Computed values

Y2H2ClI3 (space group P3m1) by r2SCAN+D3(BJ) => reciprocal of the direction-averaged inverse hole effective mass 1.181 m_e
inverse Heusler GaNiFe₂, keeping the Fe₂NiSi lattice by PET-OMat-S (machine-learned potential) (remark: without LO-TO splitting) => highest Γ-point phonon frequency 288 cm-1
Al₂PtNi (space group No. 123), +0.8% uniaxial strain parallel to [001] by SevenNet-l3i5 (machine-learned potential) (remark: doubtful: it relaxed to a cell whose proportions differ from the given one's by over 8%) => volume 13 A^3/atom
La4Se3O4 (space group Amm2) by PBEsol0 => calculated direct band gap 3.044 eV [measured: optical gap = 1.9 eV (roughly, at an unstated temperature, by diffuse reflectance)]
Co₂YMg₂ (space group No. 139) by r2SCAN => lowest zone-center optical phonon frequency (negative if imaginary) 110.3 cm-1
Au₂Pt₄CdMg₅ (space group No. 139), external pressure of 10 GPa by WC => mean density of states in a window of roughly ±0.4 eV centred on E_F 0.237 states/eV per atom
Hf2WTiSi4 (space group Pmm2) by HSE12 => mean density of states in a window of roughly ±0.2 eV centred on E_F 0.347 states/eV per atom
Sr2Ru4Ge2AsP (space group Amm2), +2% biaxial strain in the (100) plane by PBEsol => lowest zone-center optical phonon frequency (negative if imaginary) 102.4 cm-1